First-principles data

Q: What does DFT-HSE06 give for Ag2ZrTe3 (C2/m)?
A: The calculated smallest direct gap is 1.15 eV and the calculated Eg (with SOC) is 0.85 eV.

When BrK (Fm-3m) is measured, the band gap is 7.4 eV.
Q: What does r2SCAN+rVV10 give for rock-salt BrK (Fm-3m)?
A: The calculated smallest direct gap is 5.05 eV.

Task: estimate the r2SCANh result for RaTi5O11 (P21/c).
Answer: calculated smallest direct gap 4.11 eV, calculated density 5.25 g/cm3 and E_hull (compound itself excluded from the hull) 2 meV/atom

Q: What does DFT-r2SCAN give for AlCuSTe (I2_12_12_1)?
A: The calculated smallest direct gap is 1.18 eV.

Experiment gives NaInW2O8 (P2/c) a density of 7.13 g/cm³.
Task: estimate the PBE0 result for NaInW2O8 (P2/c).
Answer: calculated smallest direct gap 5.64 eV, calculated Eg (with SOC) 5.59 eV, calculated density 7.06 g/cm3 and E_hull (compound itself excluded from the hull) -8 meV/atom

Q: What does DFT-HSE06 give for the silver chromium fluoride Ag2CrF8 (P-1)?
A: The calculated smallest direct gap is 1.94 eV.

Task: estimate the HSE06+D3 result for HgC4F6 (P-1).
Answer: calculated smallest direct gap 5.21 eV, calculated density 3.66 g/cm3 and E_hull (compound itself excluded from the hull) 525 meV/atom

Task: estimate the PBE0 result for the lithium lead hafnium fluoride Li2PbHfF8 (I-4).
Answer: calculated smallest direct gap 8.13 eV, calculated density 6.07 g/cm3 and E_hull (compound itself excluded from the hull) 6 meV/atom

Task: estimate the HSEsol result for alpha-NaFeO2-type SrHfN2 (R-3m).
Answer: calculated smallest direct gap 1.71 eV, calculated density 8.77 g/cm3 and E_hull (compound itself excluded from the hull) 7 meV/atom

Experimentally, In0.5Al0.5P (zincblende random alloy, F-43m) has a smallest direct gap of 2.6 eV (film, low-temperature optical absorption).
Q: What does DFT-HSE06 give for ordered In0.5Al0.5P (P-4m2)?
A: The calculated smallest direct gap is 2.48 eV, the calculated density is 3.69 g/cm3 and the E_hull (compound itself excluded from the hull) is 16 meV/atom.

In experiments on SnSe (Pnma), the smallest direct gap is 1.2 eV (orthorhombic, 300 K) and the density is 6.179 g/cm³.
Task: estimate the HSE06+D3 result for the tin selenide SnSe (Pnma).
Answer: calculated smallest direct gap 0.91 eV, calculated density 6.51 g/cm3 and E_hull (compound itself excluded from the hull) -120 meV/atom

Task: estimate the DFT-HSE06 result for the rubidium zinc oxide Rb2Zn3O4 (C2/c).
Answer: calculated smallest direct gap 3.13 eV

Task: estimate the HSEsol result for Cu2Ga2Te3S (C2).
Answer: calculated smallest direct gap 1.49 eV, calculated Eg (with SOC) 1.34 eV, calculated density 5.81 g/cm3 and E_hull (compound itself excluded from the hull) 29 meV/atom

As measured, ZnGa2Te4 (I-4) has a band gap of 1.35 eV (defect chalcopyrite, 298 K).
Task: estimate the DFT-HSE06 result for defect chalcopyrite ZnGa2Te4 (I-4).
Answer: calculated smallest direct gap 1.94 eV

Q: What does HSE06+D3 give for Ba2GeP2 (P2_1/c)?
A: The calculated smallest direct gap is 1.17 eV, the calculated density is 4.86 g/cm3 and the E_hull (compound itself excluded from the hull) is -23 meV/atom.

Task: estimate the DFT-HSE06 result for ZnTiNb2O8 (P2).
Answer: calculated smallest direct gap 4.21 eV

Q: What does DFT-HSE06 give for the rubidium aluminum fluoride RbAlF4 (Pmmn)?
A: The calculated smallest direct gap is 9.62 eV.

Q: What does DFT-HSE06 give for Hg2ZnTe3 (Imm2)?
A: The calculated smallest direct gap is 0.54 eV, the calculated Eg (with SOC) is 0.26 eV, the calculated density is 7.11 g/cm3 and the E_hull (compound itself excluded from the hull) is 7 meV/atom.

Task: estimate the DFT-HSE06 result for the molybdenum fluoride MoF3 (R-3c).
Answer: calculated smallest direct gap 4.11 eV and calculated Eg (with SOC) 3.90 eV

Task: estimate the DFT-HSE06 result for the sodium bismuth oxide NaBiO3 (Pnma).
Answer: calculated smallest direct gap 1.48 eV

In the lab, Ag2CdGeS4 (Pna21) shows a band gap of 2.32 eV (orthorhombic, Pna2_1).
Task: estimate the DFT-HSE06 result for Ag2CdGeS4 (Pna21).
Answer: calculated smallest direct gap 2.01 eV

Q: What does DFT-HSE06 give for O4ScY (P2_1/m)?
A: The calculated smallest direct gap is 5.54 eV, the calculated Eg (with SOC) is 5.37 eV, the calculated density is 4.68 g/cm3 and the E_hull (compound itself excluded from the hull) is 99 meV/atom.

Q: What does DFT-HSE06 give for 2H-BaNiO3 (P63/mmc)?
A: The calculated smallest direct gap is 3.25 eV.

In experiments on Se2Sn (P-3m1), the smallest direct gap is 1.62 eV (CdI2 type, single crystal, 300 K, forbidden direct transitions, optical absorption edge) and the density is 6.01 g/cm³ (trigonal).
Task: estimate the HSE06+D3 result for 1T-Se2Sn (P-3m1).
Answer: calculated smallest direct gap 1.84 eV, calculated density 6.21 g/cm3 and E_hull (compound itself excluded from the hull) -63 meV/atom

In the lab, LaOPZn (P4/nmm) shows a band gap of 1.5 eV (approximate).
Q: What does DFT-HSE06 give for LaOPZn (P4/nmm)?
A: The calculated smallest direct gap is 1.44 eV and the calculated Eg (with SOC) is 1.40 eV.

Task: estimate the HSEsol result for CdAlSbTe (Pmn21).
Answer: calculated smallest direct gap 1.84 eV, calculated Eg (with SOC) 1.61 eV, calculated density 5.20 g/cm3 and E_hull (compound itself excluded from the hull) 7 meV/atom

In experiments on Cu3Se4Ta (P-43m), the band gap is 2.43 eV (powder, optical absorption).
Task: estimate the DFT-HSE06 result for sulvanite-type Cu3Se4Ta.
Answer: calculated smallest direct gap 3.10 eV, calculated Eg (with SOC) 2.49 eV, calculated density 6.00 g/cm3 and E_hull (compound itself excluded from the hull) -127 meV/atom

Task: estimate the DFT-HSE06 result for the aluminum vanadium oxide AlVO4 (P3_121).
Answer: calculated smallest direct gap 5.25 eV

Q: What does DFT-HSE06 give for the rubidium lutetium cadmium telluride RbLuCdTe3 (Cmcm)?
A: The calculated smallest direct gap is 2.23 eV.

Task: estimate the r2SCAN+rVV10 result for the calcium tungsten oxide CaWO4 (I4_1/a).
Answer: calculated smallest direct gap 4.58 eV

Q: What does DFT-HSE06 give for CuSi2P3 (Cc)?
A: The calculated smallest direct gap is 0.98 eV.

Task: estimate the r2SCAN+U result for CoO6TeZn2 (C2/c).
Answer: calculated smallest direct gap 1.72 eV and calculated Eg (with SOC) 1.72 eV